fcc indium metal by PBEsol => theoretical density 7.469 g/cm³, mean nearest-neighbour distance 3.305 Å, a-axis lattice constant 4.674 Å, mean In-site bond distance (CN = 12) 3.305 Å [experiment: In (face-centred tetragonal, I4/mmm): density 7.31 g/cm³ (293 K)]
IrMn in Cmmm by PBEsol (remark: not the ground state) => average volume per atom 13.6 Å3/atom [experiment: IrMn (P4/mmm): volume 13.53 Å³/atom (diffraction)]
ordered In₀.₅Ga₀.₅S₀.₅Se₀.₅ in Pm, [100] axis strained uniaxially by -0.75% by SevenNet-l3i5+D3(BJ) (machine-learned potential) => energy difference ΔE with respect to the unstrained lattice 0.256 meV per atom, σ_uniaxial (tensile > 0) -0.425 GPa
A-type gadolinium(III) oxide by PBEsol => average volume per atom 13.9 Å3/atom [experiment: Gd2O3 (Ia-3): volume 15.70 Å³/atom (diffraction)]